Computed values

Within r²SCAN, Rh2O3(II)-type ferric oxide (-1.5% biaxial strain in the (100) plane) is found to have a magnetization M of 2.0 μ_B/atom. Experiment gives unstrained Fe2O3 (maghemite) a saturation moment per atom of 0.472 μB (powder).

Within r²SCAN, Zr3Ni4 (I4/mmm) is found to have a mean atomic volume of 16 A^3/atom.

hexagonal Ag1 Au1 Cs6 S2 (P-6m2) was studied in TM, where its electron band mass equals 0.57 m_e.

cubic iron (Fm-3m) (spins tetrahedral) was studied in GGA-PBEsol, where its magnetization M equals 0.0 μ_B/atom. As measured, Fe (α, bcc, Im-3m) has a saturation moment per atom of 2.216 μB.

tetragonal Cu9 Ge1 In2 (P4/mmm) was studied in r²SCAN, where its a-axis lattice constant equals 3.770 Å, its unit-cell edge length c equals 11.25 Å, its density equals 9.081 g/cm³ and its average nearest-neighbor distance equals 2.617 Å.

tetragonal Fe1 Pt5 (P4/mmm) (spins up-up-down) was studied in GGA-PBEsol, where its average nearest-neighbor distance equals 2.678 Å.

Within r²SCAN, tetragonal Cu3 Pd5 (I4mm) (on the lattice of Ag5Cu3) is found to have a N(E) within ~0.2 eV of E_F of 0.983 states/eV per atom, an arithmetic mean of the Voigt and Reuss shear moduli of 34.05 GPa, a VRH-averaged elastic modulus E of 91.51 GPa, a second-order elastic constant C11 of 126.0 GPa, a second-order elastic constant C12 of 77.93 GPa and a second-order elastic constant C13 of 88.35 GPa.

Within BLYP, A15 Ti3Ir (Pm-3n) (+2% uniaxial strain along [001]) is found to have a N(E) within ~0.2 eV of E_F of 1.423 states/eV per atom.

trigonal Fe3 Ni2 Pt1 (P3m1) was studied in DFT-LDA, where its mean atomic volume equals 12 A^3/atom.

cubic Au1 Ru1 Sc2 (Fm-3m) was studied in r²SCAN, where its mean atomic volume equals 18 A^3/atom.

Within r²SCAN, half-Heusler ScNiSb is found to have a bulk modulus B_0 of 112 GPa.

tetragonal La2 Sb1 Se1 (P4/mmm) was studied in GGA-PBEsol, where its mean atomic volume equals 31 A^3/atom.

trigonal Cd1 Se2 Sn1 (P3m1) was studied in HSE (remark: doubtful: it includes the strain energy of another functional's geometry), where its heat of formation equals -0.4 eV/atom.

Within MACE-MPA-0 (machine-learned potential), hexagonal B4 Sr1 Ta1 (P6/mmm) is found to have a heat of formation of -0.4 eV/atom.

trigonal Ca2 Cl6 Pb1 (P-31m) (-1.5% biaxial strain in the (0001) plane) was studied in HSE06+D3, where its mean atomic volume equals 29 A^3/atom.

An isolated sheet of ordered SnS0.5Se0.5 was studied in r²SCAN (remark: doubtful: it relaxed to a cell whose proportions differ from the given one's by over 8%), where its calculated energy gap equals 1.6 eV.

monoclinic Al2 Cu1 I1 S3 (Cm) was studied in HSE, where its heat of formation equals -1.0 eV/atom.

Within MACE-MPA-0+D3(BJ) (machine-learned potential), orthorhombic In1 Lu1 Te3 (Cmc21) is found to have a bulk modulus B_0 of 24 GPa.

cubic In1 Ni1 Pt1 Ru1 (F-43m) was studied in HSE, where its N(E) within ~0.2 eV of E_F equals 0.284 states/eV per atom, its near-E_F spin polarization equals 3.48 % and its maximum spin magnetic moment on a single atom equals 1.735 μB.

Within HISS, gamma-MoC (P-6m2) is found to have a calculated energy gap of 0.0 eV. In experiments on MoC (NaCl type, Fm-3m), the band gap is 0 eV (a metal, no gap).

orthorhombic Co1 Ir1 Mo4 Ta1 W1 (Pmm2) was studied in HSE, where its mean atomic volume equals 15 A^3/atom.

Within PBEsol+DMFT, tetragonal Cr1 Pt12 Zn3 (P4/mmm) (-1% biaxial strain in the (001) plane) is found to have a largest lasting magnetic moment of any d shell in the paramagnetic regime of 3.365 μB and a largest instantaneous d-electron local moment of 3.653 μB.

tetragonal Cd1 Ge1 Rb2 Se4 (I-4) (+3% shear strain between [100] and [001]) was studied in GGA-PBEsol, where its electron band mass equals 0.27 m_e.

Within GGA-PBEsol, trigonal Hg2 Mg1 S1 Te2 (P3m1) (remark: without LO-TO splitting) is found to have a top zone-centre optical mode of 244 cm-1.

Hf4RuRh (P4/mmm) was studied in r²SCAN, where its heat of formation equals -0.6 eV/atom.

Within r²SCAN+D3(BJ), C6H3Cl2NO2 (P21/m) (at 6 GPa) is found to have a lowest zone-center optical phonon frequency (negative if imaginary) of 42.67 cm-1.

Nb3MoCo2Cu2 (P4mm) was studied in r²SCAN, where its heat of formation equals 0.2 eV/atom.

Within MS0, tetragonal Al2 Fe1 Ir2 Mn1 Ta2 (P-4m2) is found to have a magnetization M of 0.1 μ_B/atom.

Within SCAN, CrB-type scandium monosilicide (at 4 GPa) is found to have a N(E) within ~0.2 eV of E_F of 0.473 states/eV per atom and a mean Fermi velocity ⟨v_F⟩ of 4.700 10⁵ m/s.

Within r²SCAN, trigonal Ag1 Au1 F6 (P3) (remark: doubtful: two programs disagree under PBEsol) is found to have an energy relative to the ordered R-3 structure of 53.92 meV per atom.

Within TASK, wurtzite zinc telluride (-2.4% biaxial strain in the (10-10) plane) is found to have a calculated direct gap E_g,dir of 2.373 eV. In experiments on ZnTe (P63mc), the band gap is 2.3 eV (nanostructure, micro-photoluminescence of single nanowires at room temperature).

tetragonal Al5 Ru1 Ti4 (P4/mmm) was studied in GGA-PBEsol, where its bulk modulus B_0 equals 128 GPa.